Calculated properties

Compound & Symmetry & Case & Method & Remark & Result & observed \\
\hline
scheelite-type BaWO4 & I41/a & - & HSE06 & - & calculated least direct gap 6.36 eV; calculated band gap with spin-orbit coupling 6.27 eV & - \\
K2CeMnO4 & P2/c & - & r2SCAN+U & - & calculated least direct gap 1.36 eV; calculated band gap with spin-orbit coupling 1.31 eV & - \\
Mg2HgZnS4 & I-42m & - & HSE06 & - & calculated least direct gap 2.79 eV & - \\
RbK3(SeO3)2 & P-3 & - & HSE06 & - & calculated least direct gap 5.91 eV & - \\
Pb2SiSe4 & P2_1/c & - & HSE06 & - & calculated least direct gap 2.21 eV & - \\
Al2SiTe & C2/m & - & HSE06 & - & calculated least direct gap 1.34 eV; calculated band gap with spin-orbit coupling 0.65 eV & - \\
Zn2GaO2N & Cmc2_1 & - & HSE06 & - & calculated least direct gap 2.67 eV & - \\
GeSiO4 & I-4 & - & HSE06 & - & calculated least direct gap 6.83 eV; calculated band gap with spin-orbit coupling 6.78 eV; density 2.90 g/cm³; energy above competing phases 15 meV/atom & - \\
GdBiS3 & Pnma & - & HSE06 & - & calculated least direct gap 2.43 eV & - \\
Ba3(BO3)As & P6_3/mmc & - & HSE06 & - & calculated least direct gap 2.47 eV; calculated band gap with spin-orbit coupling 2.29 eV & - \\
TaNbO4 & P21 & - & HSEsol & - & calculated least direct gap 1.44 eV; calculated band gap with spin-orbit coupling 1.02 eV; density 8.19 g/cm³; energy above competing phases 39 meV/atom & - \\
K2Cu2SnTe4 & Fmm2 & - & HSE06 & - & calculated least direct gap 1.01 eV; calculated band gap with spin-orbit coupling 0.89 eV; density 5.08 g/cm³; energy above competing phases 9 meV/atom & - \\
cubic Li3Sb & - & - & HSE06 & - & calculated least direct gap 3.03 eV; calculated band gap with spin-orbit coupling 0.98 eV & band gap 1.25 eV (β); Li3Sb (Fm-3m): smallest direct gap 3.1 eV (film, optical) \\
chalcopyrite CdSnAs2 & - & - & HSE06+D3 & - & calculated least direct gap 0.43 eV; calculated band gap with spin-orbit coupling 0.34 eV; density 5.83 g/cm³; energy above competing phases -29 meV/atom & band gap 0.26 eV (chalcopyrite), band gap 0.26 eV, density 5.72 g/cm³ (chalcopyrite) \\
Cu2MgSn3S8 & R-3m & no spin & r2SCAN & - & calculated least direct gap 0.79 eV & Cu2MgSn3S8 (cubic, Fd-3m): band gap 1.65 eV (powder) \\
Sr3Ga3N5 & P-1 & - & HSE06 & - & calculated least direct gap 2.55 eV; calculated band gap with spin-orbit coupling 2.55 eV & - \\
RuSi2 & Cmce & - & HSE06 & - & calculated least direct gap 1.14 eV & - \\
InB3O6 & Ibam & - & HSE06 & - & calculated least direct gap 4.65 eV; calculated band gap with spin-orbit coupling 4.23 eV; density 4.37 g/cm³; energy above competing phases 100 meV/atom & - \\
KAgP2O6 & P2_1/c & - & HSE06 & - & calculated least direct gap 4.84 eV; calculated band gap with spin-orbit coupling 4.79 eV; density 3.29 g/cm³; energy above competing phases -8 meV/atom & - \\
chalcopyrite CdGeP2 & I-42d & - & r2SCANh & - & calculated least direct gap 1.79 eV; density 4.60 g/cm³; energy above competing phases -19 meV/atom & band gap 1.7 eV (single crystal, absorption edge and electroreflectance), density 4.48 g/cm³ (chalcopyrite) \\
InTa3O9 & P21/m & - & HSE06 & - & calculated least direct gap 4.58 eV & - \\
kyawthuite (BiSbO4) & - & - & HSE06 & - & calculated least direct gap 4.41 eV; calculated band gap with spin-orbit coupling 4.10 eV & - \\
Dy3CoO6 & Cmc2_1 & - & HSE06 & 4f levels left out & calculated least direct gap 3.28 eV & - \\
SnGeF6 & I4/mcm & no spin & r2SCAN0 & - & calculated least direct gap 6.08 eV; density 3.57 g/cm³ & - \\